NbIr3 [Pm-3m] / optB88-vdW / mean atomic volume 15.1 Å^3/atom; vs expt.: volume = 14.75 Å³/atom (diffraction)
B2 RhY [Pm-3m] / DFT-PBEsol (remark: doubtful) / electronic DOS in a window of about ±0.2 eV centered on the Fermi energy 0.522 states/eV per atom / mean Fermi speed 4.914 10⁵ m/s
GaAlN2 [P4/mmm], at 20 GPa / GW (G0W0 from PBEsol) / computed lowest direct bandgap 4.369 eV
KCdAs [P4/nmm] / DFT-PBEsol / density 4.670 g/cm3 / ⟨d_NN⟩ 2.988 Å / cell length a 4.519 Å / lattice constant c 7.885 Å / average distance from the As site to its 4 nearest neighbors 2.791 Å
zinc-blende beryllium monosulfide / hybrid DFT (HSE06) / computed VBM–CBM gap 4.13 eV; vs expt.: band gap = 5.5 eV
WRu2Ag [Fm-3m] / DFT-PBEsol / frequency of the lowest Γ-point optical mode (negative values denote imaginary frequencies) 118.0 1/cm
MgNiAs [F-43m] / DFT-PBEsol / elastic tensor component C44 42.53 GPa / VRH Poisson's ratio 0.318 / polycrystalline P-wave velocity 5.335 km/s / S-wave velocity of the polycrystalline material 2.756 km/s / θ_D from the mean sound velocity 367.6 K
KMgP [P4/nmm] / DFT (LDA) / computed VBM–CBM gap 1.83 eV
K2CaMgF6 [Fm-3m] / PET-MAD-S 1.6 (machine-learned potential) / Hill shear modulus 31.83 GPa / VRH-averaged elastic modulus E 81.84 GPa / frequency of the highest optical mode at Γ in the computed cell 510.6 1/cm / VRH Poisson's ratio 0.286 / polycrystalline P-wave velocity 6.043 km/s / S-wave velocity of the polycrystalline material 3.309 km/s
matlockite-type SrFCl [P4/nmm] / DFT-PBEsol / frequency of the lowest Γ-point optical mode (negative values denote imaginary frequencies) 104.6 1/cm / lattice thermal conductivity at 300 K, averaged over x, y and z 2.983 W m-1 K-1 / basal-plane (⊥ c) lattice thermal conductivity at T = 300 K 3.485 W m-1 K-1 / c-axis κ_lat at 300 K 1.977 W m-1 K-1 / κ_l,avg (300 K, no isotope scattering) 3.002 W m-1 K-1
ZrTiO4 (zirconium titanate) [I-4m2] / DFT-PBE / mean atomic volume 13.1 Å^3/atom
CaMgS2 [P4/mmm] / PBEsol+D3 / mean atomic volume 19.9 Å^3/atom
BeHg3Te4 [P-43m] / PET-OMAD-S (machine-learned potential) / Hill shear modulus 15.45 GPa / VRH-averaged elastic modulus E 41.73 GPa / frequency of the highest optical mode at Γ in the computed cell 403.7 1/cm / mixing energy relative to HgTe and BeTe in the F-43m structure 22.34 meV atom⁻¹ / VRH Poisson's ratio 0.351 / polycrystalline P-wave velocity 2.988 km/s
IrCu [P4/mmm] / DFT-PBEsol (remark: without LO-TO splitting) / highest phonon wavenumber at q = 0 (without LO–TO splitting) 254 1/cm
Al2SbAs [P-4m2] / revPBE+D3(BJ) / computed VBM–CBM gap 0.83 eV
GeS [R3m] / DFT-PBEsol / density 4.495 g/cm3 / ⟨d_NN⟩ 2.552 Å / cell length a 3.759 Å / lattice constant c 9.482 Å / average distance from the S site to its 6 nearest neighbors 2.691 Å; vs expt.: GeS (amorphous): density = 3.31 g/cm³ (red-brown form, specific gravity)
2H-stannic sulfide [P-3m1], -1% biaxial strain in the (0001) plane / PBE+D3 / harmonic mean of the directional hole effective masses 0.602 m₀ / E(ε) − E(0) 2.215 meV atom⁻¹ / direction-averaged in-plane stress σ_ip (positive for tension) -1.526 GPa
WGeTa [I4mm] / DFT-PBEsol / mean atomic volume 15.9 Å^3/atom
A-type yttrium sesquioxide [P-3m1] / PET-OMAD-S (machine-learned potential) / elastic tensor component C44 79.57 GPa / VRH Poisson's ratio 0.352 / polycrystalline P-wave velocity 6.117 km/s / S-wave velocity of the polycrystalline material 2.924 km/s / θ_D from the mean sound velocity 413.9 K; vs expt.: Y2O3 (Ia-3): Poisson's ratio = 0.295 (293 K), longitudinal speed of sound = 6.88 km/s (at room temperature, by a pulse-echo method, on a polycrystal), transverse speed of sound = 3.712 km/s (polycrystal, 99.7% dense, ultrasonic), Debye temperature = 451 K
HfPdPb [F-43m] / GW (G0W0 from PBE) / computed VBM–CBM gap 0.59 eV
ZnAlInSe4 [I-4] / PBE0@PBE / computed VBM–CBM gap 3.06 eV
Ba3Zn2Cd [P-3m1] / DFT-PBEsol / polycrystalline P-wave velocity 2.907 km/s / S-wave velocity of the polycrystalline material 1.713 km/s / θ_D from the mean sound velocity 175.9 K
YGa2 [P6/mmm], at 2 GPa / DFT-PBEsol / electronic DOS in a window of about ±0.2 eV centered on the Fermi energy 0.421 states/eV per atom / mean Fermi speed 6.274 10⁵ m/s / intraband plasma frequency ω_p (isotropic average) 4.901 eV / Drude ħω_p (ab-plane component) 5.218 eV / Drude ħω_p (c-axis component) 4.194 eV / product of resistivity and electron mean free path, averaged over directions 14.27 10⁻¹⁶ Ω m²
Li2AgGe [F-43m] / DFT-PBEsol / mean atomic volume 14.8 Å^3/atom; vs expt.: Li2AgGe (R-3m): volume = 15.20 Å³/atom (150 K, diffraction)